LDA gives an atomically thin sheet of W$_{2}$S$_{3}$Se a calculated VBM–CBM gap of 1.73 eV. HSEsol predicts that HfTiSi$_{2}$O$_{8}$ (I$\bar{4}$m2) (ε$_{biax}$ = +2.4% in the (001) plane) has a calculated VBM–CBM gap of 3.88 eV. WC predicts that SnGeTe$_{2}$ (C2) has a calculated VBM–CBM gap of 0.00 eV. LDA predicts that InBPAs (P3m1) has a calculated VBM–CBM gap of 0.00 eV. r2SCAN+rVV10 gives zinc blende InSb (F$\bar{4}$3m) (under uniaxial strain of +1% in the [111] direction) (remark: doubtful: so small a gap may close between the k-points) a calculated VBM–CBM gap of 0.03 eV. Measurements on unstrained InSb (zincblende, F-43m) find a band gap of 0.17 eV (300 K). HSE06@PBE predicts that PbHfS$_{3}$ (Pnma) (under uniaxial strain of -0.5% in the [010] direction) has a calculated VBM–CBM gap of 2.38 eV. PBE+D3(BJ) gives TaW$_{2}$MoSe$_{8}$ (Pmm2) a calculated VBM–CBM gap of 0.00 eV. PBEsol predicts that MgGeN$_{2}$ (P3m1) (keeping the MgSiN$_{2}$ lattice) has a calculated VBM–CBM gap of 0.64 eV. Experimentally, MgGeN2 (Pna21) has a band gap of 4.28 eV (film, optical transmittance). PBE predicts that PdCo$_{2}$Ni (P2$_{1}$/m) (ε$_{biax}$ = +2% in the (100) plane) has a calculated VBM–CBM gap of 0.00 eV. WC predicts that MgFe$_{2}$O$_{4}$ (I4$_{1}$/amd) (under uniaxial strain of -2.4% in the [100] direction) has a calculated VBM–CBM gap of 0.00 eV. MS2 predicts that HfZrTi2O8 (Cmm2) (-0.5% uniaxial strain along [100]) has a calculated VBM–CBM gap of 2.68 eV. GFN1-xTB (tight binding) gives WS$_{2}$ (P6$_{3}$/mmc) (under uniaxial strain of +1.2% in the [11$\bar{2}$0] direction) a calculated VBM–CBM gap of 1.76 eV. As measured, unstrained WS2 (P63/mmc) has a band gap of 1.4 eV (indirect, bulk).